First-principles data

- h-boron nitride [P63/mmc], -0.75% biaxial strain in the (0001) plane: HSE06@PBE computed direct band gap 4.904 eV [measured: BN (hexagonal (h-BN), P63/mmc): smallest direct gap 6.4 eV (film, 300 K, photocurrent spectroscopy)]
- SrTaO3 [Pm-3m], on the lattice of BaTaO3: MACE-MPA-0 (machine-learned potential) lowest zone-center optical phonon frequency (negative if imaginary) 41.64 1/cm
- HfO2 [P42/nmc], at 10 GPa: HSE06@PBE computed band gap 6.40 eV [measured: HfO2 (phase not stated) at ambient pressure: band gap 5.78 eV]
- silver lithium oxide (AgLi7O4) [R-3m]: PBEsol stiffness matrix element C44 5.53 GPa
- scandium indium aluminum nitride (ScInAl2N4) [P3m1], -2.25% biaxial strain in the (11-20) plane: HSE06 computed band gap 2.78 eV
- zirconium hafnium oxide (ZrHf3O8) [Cmmm]: B3LYP computed band gap 5.76 eV
- WZ aluminum arsenide: r²SCAN length of lattice vector a 4.005 Å, unit cell dimension c 6.589 Å, volumetric mass density 3.697 g/cm³, mean NN distance 2.456 Å, closest interatomic contact involving aluminum 2.456 Å [measured: AlAs (F-43m): density 3.73 g/cm³ (300 K)]
- Pb5STe4 [I4/mmm], -1.5% uniaxial strain along [100]: PET-OMAD-S (machine-learned potential) volume per atom 31.8 Å³/atom
- aluminum tantalate [P-4m2]: PBE computed band gap 3.07 eV
- vanadium aluminum oxide (V4Al6O15) [P1]: r²SCAN total magnetic moment per atom 0.00 μB per atom
- Ti4SeS7, atomically thin sheet: PBE WF 5.64 eV
- silver telluride [Cmce]: TPSS (remark: doubtful: it includes the strain energy of another functional's geometry) formation enthalpy 0.05 eV/atom [measured: Ag2Te (P21/c): formation enthalpy -36 kJ/mol (298.15 K)]
- Cd2SnGeO6 [R3], +2.4% biaxial strain in the (0001) plane, other dimensions held: LDA harmonic average of the effective mass of holes over crystal directions 2.859 m₀
- scandium gallium aluminum nitride (ScGaAl2N4) [P3m1], -0.5% biaxial strain in the (0001) plane: PBEsol harmonic average of the effective mass of holes over crystal directions 0.818 m₀, energy relative to the unstrained structure 0.665 meV/atom, average in-plane stress (tensile positive) -1.745 GPa
- Sr6N2BiAs [Fm-3m]: PBE volumetric mass density 4.968 g/cm³, mean NN distance 2.811 Å, length of lattice vector a 10.38 Å, mean bond length between the As site and its 12 nearest neighbours 3.672 Å
- L12 AuCu3 [Pm-3m], +3% uniaxial strain along [001]: EAM (force field) volume per atom 13.1 Å³/atom [measured: unstrained AuCu3 (Pm-3m): volume 13.08 Å³/atom (diffraction)]